Li$_{6}$O$_{2}$ClBr (P4/mmm), +3.6% uniaxial strain along [001]
functional: HSE06@PBE
computed smallest direct gap: 6.036 eV

LuTaO$_{4}$ (P-4m2), at 20 GPa
functional: DFT (PBE)
volume: 10.5 Å³ per atom
lab value: LuTaO4 (P2/c) at ambient pressure: volume 11.92 Å³/atom (diffraction)

O3-NiO$_{2}$, -1.2% biaxial strain in the (0001) plane
functional: PBE+D3(BJ)
hole mass (harmonic mean over directions): 3.479 m_e
energy relative to the unstrained cell: 3.861 meV/atom
mean in-plane stress, positive in tension: -4.495 GPa

Ga$_{3}$SbN$_{4}$ (P3m1), on the lattice of Ga3AlN4
functional: DFT (PBEsol)
mean distance to the nearest neighbour: 1.906 Å
mean distance from the Sb site to its 4 nearest neighbours: 2.161 Å

TiPt3SSe7 (Pm)
functional: DFT-LDA
density of states within about 0.4 eV of the Fermi level: 0.244 states/eV per atom

NbMoS$_{3}$Se (P3m1), at 3 GPa
functional: r2SCAN+D3(BJ)
volume: 18.3 Å³ per atom

antifluorite Mg$_{2}$Ge
functional: WC
energy of formation: -0.29 eV per atom
lab value: formation enthalpy -114 kJ/mol

Zn2Hg2SeSTe2 (Pmm2)
functional: Stillinger-Weber (force field)
volume: 27.2 Å³ per atom

Fe$_{2}$Co$_{2}$PtNi (Amm2), -2% biaxial strain in the (001) plane
functional: DFT (PBE)
longest distance from Pt to its first shell of neighbours: 3.173 Å
strain normal to the (001) plane: 3.570 %

In2PAs (P3m1)
functional: GFN1-xTB (tight binding)
remark: without LO-TO splitting
top optical phonon: 342 cm⁻¹

Pb$_{2}$CdBr$_{6}$ (P3m1)
functional: rev-vdW-DF2
mean electron mass: 0.42 electron masses

TaMoN$_{2}$ (P3m1)
functional: SevenNet-l3i5 (machine-learned potential)
remark: without LO-TO splitting
top optical phonon: 681 cm⁻¹

RuNiGe2 (P4/mmm), +1.5% biaxial strain in the (001) plane
functional: SevenNet-0 (machine-learned potential)
lowest optical phonon at the zone centre (negative if imaginary): -67.35 cm⁻¹

ScNbH2 (Pmmm), +1.6% uniaxial strain along [100]
functional: DFT (PBEsol)
density of states within about 0.2 eV of the Fermi level: 0.475 states/eV per atom
mean Fermi velocity: 3.154 10⁵ m/s
energy relative to the unstrained cell: 1.928 meV/atom
uniaxial stress, positive in tension: 3.130 GPa

tetragonal CaTiO$_{3}$ perovskite
functional: DFT-LDA
computed smallest direct gap: 2.258 eV
lab value: CaTiO3 (orthorhombic perovskite, Pnma): smallest direct gap 3.5 eV (Gamma-Gamma, approximate)

HfWO$_{4}$ (Pc), +1.6% biaxial strain in the (010) plane
functional: DFT (PBE)
volume: 11.3 Å³ per atom